Computed values

When GdCoNi4 (Cmmm) (+1.5% uniaxial strain along [100]) is calculated with DFT-PBEsol, the volume is 13.2 Å³/atom. When ordered GaTe₀.₅Se₀.₅ (P-6m2) (pressurized to 3 GPa) is calculated with PET-MAD-S 1.6+D3(BJ) (machine-learned potential) (remark: without LO-TO splitting), the top optical phonon is 320 cm-1. When CuRh₂ (I4/mcm) (+1% (100) biaxial strain) is calculated with DFT-PBE, the lattice constant c is 4.628 Å, the density is 10.71 g/cm³, the mean distance to the nearest neighbour is 2.458 Å, the shortest distance from Cu to its first shell of neighbours is 2.314 Å, the longest distance from Cu to its first shell of neighbours is 2.570 Å and the strain normal to the (100) plane is -1.737 %. We ran SCAN on NiCo₂PtSi₈ (R3m) (remark: doubtful: it includes the strain energy of another functional's geometry) and found that its energy of formation is -0.45 eV/atom. When RbGeBrI₂ (Cm) (+1.2% [001] uniaxial strain) is calculated with DFT-PBEsol (remark: doubtful), the shortest distance from Rb to its first shell of neighbours is 3.742 Å. When ordered PbZr₀.₅Ti₀.₅O₃ (P4mm) ((001) in-plane biaxial strain of -3%, no out-of-plane cell relaxation) is calculated with PET-OMat-S (machine-learned potential), the energy relative to the unstrained cell is 24.90 meV/atom and the mean in-plane stress, positive in tension is -9.998 GPa. When anhydrite (CaSO4) (Cmcm) (-4.5% biaxial strain in the (010) plane) is calculated with DFT-PBEsol, the volume is 11.8 Å³/atom. Measurements on unstrained CaSO4 (Cmcm) find a volume of 12.73 Å³/atom (diffraction). We ran DFT-PBE on TiO₂(B) (C2/m) and found that its energy of formation is -3.05 eV/atom. Experimentally, TiO2 (phase not stated) has a formation enthalpy of -944.7 kJ/mol, or -3.264 eV/atom (298 K). When Ta₂BaLi₂O₇ (I4/mmm) (+0.75% [110] uniaxial strain) is calculated with vdW-DF-cx, the mean electron mass is 0.41 m_e. We ran DFT-PBE on antiperovskite InSc₃C and found that its bulk modulus is 98 GPa. When AgYSi (P-62m) is calculated with DFT-PBEsol, the bulk modulus is 101 GPa. When zinc-blende GaAs (F-43m) is calculated with DFT-HSE06, the theoretical band gap is 1.02 eV. When it is measured, the band gap is 1.42 eV (300 K, bulk).